Simulation summary

Cd2Al2Se3Te2 [P-3m1], on the lattice of Mg2Al2Se3Te2 by HSE06+D3 => calculated minimum direct band gap 1.815 eV
cesium potassium thallium chloride CsK2TlCl4 [P2/m], +1.5% biaxial strain in the (010) plane by HSE => strong optical absorption onset E_onset at 10 μm⁻¹ 5.306 eV, reflectance (589 nm) 6.691 %, real part of the complex refractive index at 589 nm 1.698, optical extinction coefficient at a wavelength of 589 nm 0.000, real part of the complex refractive index at 193 nm 1.990, optical extinction coefficient at a wavelength of 193 nm 0.853
lithium niobate-type magnesium titanate, -1% biaxial strain in the (0001) plane by r²SCAN+rVV10 => hole effective mass m_h* harmonically averaged over directions 1.825 m₀, strain energy E_s 2.564 meV per atom, average in-plane normal stress (+ tensile, − compressive) -4.103 GPa
indium bismuth telluride In5BiTe9 [Cm] by DFT-LDA (remark: doubtful: it includes the strain energy of another functional's geometry) => E_f -0.24 eV per atom
Fe4CoPd2Ni [P4/mmm] by MACE-MPA-0 (machine-learned potential) => E_f 0.01 eV per atom
ordered Zr2Te2.5S0.5 [C2/m] by PET-MAD-S 1.6 (machine-learned potential) => E_f -1.19 eV per atom
AgCu2Al4 intermetallic [R-3m] by PET-OMat-S (machine-learned potential) => bulk modulus B 81 GPa
HfNi2Zn intermetallic [P4/mmm] by RPA@r²SCAN => E_f -0.34 eV per atom
thallium rubidium potassium chloride TlRbK2Cl4 [P2/m] by PET-MAD-S 1.6 (machine-learned potential) => polycrystalline shear modulus in the Voigt-Reuss-Hill approximation 9.56 GPa, aggregate Young's modulus Y (VRH) 24.49 GPa, ν_VRH 0.281, v_L (polycrystal) 3.120 km/s, isotropic aggregate V_S 1.722 km/s, θ_D from the mean sound velocity 178.4 K
MnNi2Li [Fm-3m] by MACE-MPA-0 (machine-learned potential) => v_L (polycrystal) 5.195 km/s, isotropic aggregate V_S 2.746 km/s, θ_D from the mean sound velocity 401.1 K
cesium manganese antimonide CsMnSb [P4/nmm] by TASK => net magnetization 0.00 Bohr magnetons per atom
Al7P6Sb [Cm], at 1 GPa by r²SCAN => unit cell dimension a 13.00 Å, lattice constant b 3.924 Å, cell parameter along the c axis 11.76 Å, ρ_calc 2.761 g cm⁻³, average nearest-neighbor distance 2.378 Å, shortest Sb–X distance (X in the first shell) 2.577 Å
Ag15P4S16Cl3 [I-43d], -3% biaxial strain in the (110) plane by GGA-PBEsol (remark: doubtful: the cells may differ in a second way, such as a distortion that only some of them made, so their differences needn't come from the stated change) => calculated minimum direct band gap 1.215 eV
Bi4SSeTe4 [R3m] by rev-vdW-DF2 => E_f -0.29 eV per atom
chromium niobium zirconium nitride Cr3NbZr2N6 [P3m1], on the lattice of Cr3NbTi2N6 by TASK => calculated band gap 0.00 eV
TiPt4SSe9 [P3m1] by r²SCAN+rVV10 => calculated band gap 0.00 eV
Nb3Au intermetallic [Pm-3n], -1.2% biaxial strain in the (001) plane by BEEF-vdW => V/N 17.8 Å³/atom; vs lab value: unstrained Nb3Au (Pm-3n): volume 17.66 Å³/atom (diffraction)
selenium (Se) [C2/c], +1% biaxial strain in the (001) plane by rev-vdW-DF2 => calculated minimum direct band gap 0.703 eV; vs lab value: unstrained Se (P3221): smallest direct gap 1.95 eV (at an unstated temperature)
D019 MoCo3 [P63/mmc] by GGA-PBEsol => ρ_calc 10.22 g cm⁻³, average nearest-neighbor distance 2.462 Å, unit cell dimension a 5.039 Å, cell parameter along the c axis 4.029 Å, mean distance d_avg of the 12 nearest atoms from the Co site 2.498 Å; vs lab value: a = 5.13 Å (Ni3Sn type)
manganese aluminum (MnAl) [P4/mmm], -1.5% uniaxial strain along [001] by PBEsol+SOC => net magnetization 1.12 Bohr magnetons per atom
lanthanum cobalt germanide LaCoGe [P4/nmm], -2.25% biaxial strain in the (001) plane by GGA-PBEsol => net magnetization 0.08 Bohr magnetons per atom
CuPtF6 [P-31c] by r²SCAN => E_f -1.63 eV per atom
Sr2NCl [R-3m] by HSE06@PBE => calculated band gap 3.05 eV
BaCrS2 [P4/nmm], +1.5% biaxial strain in the (001) plane by r²SCAN+SOC => net magnetization 1.00 Bohr magnetons per atom
hafnium titanium selenide HfTi2Se6 [C2/m] by r²SCAN => d_avg (Se site to first-shell neighbours) 2.561 Å
molybdenum cobalt nickel silicide MoCo2NiSi5 [Cm] by r²SCAN => calculated band gap 0.00 eV
hafnium zirconium tin sulfide Hf2ZrSnS8 [P1] by rev-vdW-DF2 => total energy with respect to the P2-ordered phase -0.469 meV per atom
gallium oxide (Ga2O3) [P63/mmc] by BEEF-vdW => bulk modulus B 178 GPa; vs lab value: Ga2O3 (β, C2/m): bulk modulus 202 GPa
ordered Mg0.4Hg0.6Se [I-4m2] by r²SCAN => electron effective mass 0.08 m₀
Co7Ge [Fm-3m] by r²SCAN => net magnetization 1.47 Bohr magnetons per atom
Nb4Ag intermetallic [I4/m] by BEEF-vdW => calculated band gap 0.00 eV
Pr2Fe2O3Se2 [I4/mmm], -3% biaxial strain in the (001) plane by r²SCAN => calculated band gap 0.00 eV